fcc Co; PBE; volume 10.9 Å³ per atom [experiment: volume 11.13 Å³/atom (diffraction)]
YNi4B [P6/mmm]; r2SCAN; volume 12.2 Å³ per atom
rhombohedral TaNbCo4 [R-3m], -1% [1-100] uniaxial strain; PBEsol; volume 12.1 Å³ per atom
CdCrO2 [P21/m]; PBEsol; volume 14.1 Å³ per atom
FeRhPtAl [Pmmm], +3% uniaxial strain along [010]; PBEsol; volume 13.6 Å³ per atom
rock-salt MgS [Fm-3m]; PBE; volume 17.8 Å³ per atom [experiment: volume 17.61 Å³/atom (diffraction)]
CdZn2O3 [Imm2], -1.5% biaxial strain in the (001) plane; PBEsol; volume 12.9 Å³ per atom
cubic Pb2ZrTiO6 [Fm-3m]; PBEsol; volume 13.1 Å³ per atom